MACE-MPA-0 (machine-learned potential) run on Y3Ni2Hg3 in #189 finished: volume = 21.9 A^3/atom
PET-OMat-S+D3(BJ) (machine-learned potential) run on Mo3S4Se2 in #8 finished: volume = 18.1 A^3/atom
MACE-MPA-0 (machine-learned potential) run on Cu3Ge in Pm-3m finished: volume = 12.9 A^3/atom
PET-OMat-S (machine-learned potential) run on Tl3GaAlSb5 in #44, biaxial ε∥ = -0.8%, (010) plane finished: volume = 34.9 A^3/atom
GGA-PBEsol run on ZrTiNi2Au2Al2 in P3m1 finished: volume = 15.6 A^3/atom
GGA-PBEsol run on K3SbO4 in #218, biaxial ε∥ = -4.5%, (001) plane finished: volume = 19.2 A^3/atom
GFN1-xTB (tight binding) run on ordered AlP0.2As0.8 in #44 finished: volume = 21.6 A^3/atom
r²SCAN run on eta2-AlCu in #12, biaxial ε∥ = +2.25%, (001) plane finished: volume = 14.1 A^3/atom; vs expt.: unstrained AlCu (C2/m): volume = 14.03 Å³/atom (diffraction)
GGA-PBEsol run on wolframite-type GaTaO4 in P2/c, +2% biaxial strain in the (001) plane finished: volume = 10.9 A^3/atom
mBEEF run on ordered Sr0.25Ca0.75Mg in #123 finished: volume = 32.7 A^3/atom
r²SCAN+rVV10 run on MoPt2S6 in #12 finished: volume = 19.1 A^3/atom
HSE run on Mg3ZnPb2S4Se2 in P1 finished: volume = 26.5 A^3/atom
MACE-MPA-0 (machine-learned potential) run on CrRhF6 in #163 finished: volume = 12.3 A^3/atom
SG4 run on D019 V3Sn in P63/mmc finished: volume = 15.1 A^3/atom; vs expt.: volume = 15.99 Å³/atom (diffraction)
rev-vdW-DF2 run on HgAlBr4 in #2 finished: volume = 31.1 A^3/atom
r²SCAN run on Ga3AlAs3Sb in R3m finished: volume = 24.3 A^3/atom
optPBE-vdW run on Pt4In3Tl in #69 finished: volume = 19.0 A^3/atom
GGA-PBEsol run on In4N2AsSb in #156 finished: volume = 22.5 A^3/atom
MACE-MPA-0 (machine-learned potential) run on ordered Ge0.875Si0.125 in #115, biaxial ε∥ = -1.6%, (001) plane finished: volume = 22.5 A^3/atom
GGA-PBEsol run on D019 Fe3Ge in #194 finished: volume = 11.6 A^3/atom; vs expt.: volume = 12.21 Å³/atom (diffraction)
optPBE-vdW run on C10H4F2O2S in #62 finished: volume = 11.3 A^3/atom; vs expt.: volume = 11.22 Å³/atom (120 K, diffraction)
HSE12 run on Ca2LaPt2PdGa3 in #38, at 3 GPa finished: volume = 20.0 A^3/atom
GGA-PBEsol run on platinum monogermanide in #194 finished: volume = 16.9 A^3/atom; vs expt.: PtGe (Pnma): volume = 16.14 Å³/atom (diffraction)
vdW-DF2 run on NaLi2LaP2 in #164 finished: volume = 20.1 A^3/atom